Computed values

Formula, Space group, Case, Functional, Average volume per atom [Å³/atom], experiment
B2 MgAu, Pm-3m, -2.4% uniaxial strain along [001], DFT (r2SCAN), 17, unstrained MgAu (Pm-3m): volume = 17.48 Å³/atom (diffraction)
tetragonal SrPd2Si2, I4/mmm, -, DFT (LDA), 18, -
δ-titanium hydride, -, at 4.5 GPa, DFT (r2SCAN), 7, TiH2 (Fm-3m) at ambient pressure: volume = 7.25 Å³/atom (diffraction)
Ti2Cd, I4/mmm, -0.8% biaxial strain in the (001) plane, DFT (PBEsol), 17, unstrained Ti2Cd (I4/mmm): volume = 18.36 Å³/atom (diffraction)
wurtzite ZnSe, P63mc, at 2 GPa, DFT (PBEsol), 22, ZnSe (P63mc) at ambient pressure: volume = 22.39 Å³/atom (diffraction)
rhombohedral ZrMoGe2, R-3m, -, PET-OMAD-S (machine-learned potential), 18, -
trigonal HgCd2S3, P3m1, -, DFT (PBEsol), 25, -
orthorhombic NbMo3, Cmmm, -, AM05, 16, -
ThCr2Si2-type YIr2Si2, -, -, PBEsol+SOC, 16, "YIr2Si2 (P4/nmm): volume = 16.12 Å³/atom (293 K, diffraction)"
zincblende copper(I) iodide, -, -, DFT (PBEsol), 26, volume = 27.74 Å³/atom (diffraction)
KYS2, R-3m, -, PET-OMat-S (machine-learned potential), 26, "volume = 25.54 Å³/atom (293 K, diffraction)"
rocksalt lanthanum monosulfide, -, -2.4% biaxial strain in the (001) plane, PET-OMat-S (machine-learned potential), 24, unstrained LaS (Fm-3m): volume = 25.08 Å³/atom (diffraction)
AlB2-type yttrium diboride, -, at 6 GPa, DFT (r2SCAN), 12, YB2 (P6/mmm) at ambient pressure: volume = 11.98 Å³/atom (diffraction)
tetragonal zirconium monosulfide, P4/nmm, -, rVV10, 19, volume = 19.88 Å³/atom (diffraction)
AgCuAl, P3m1, -, PET-OMAD-S (machine-learned potential), 15, -
Cu3Al, Pm-3n, -, AM05, 12, -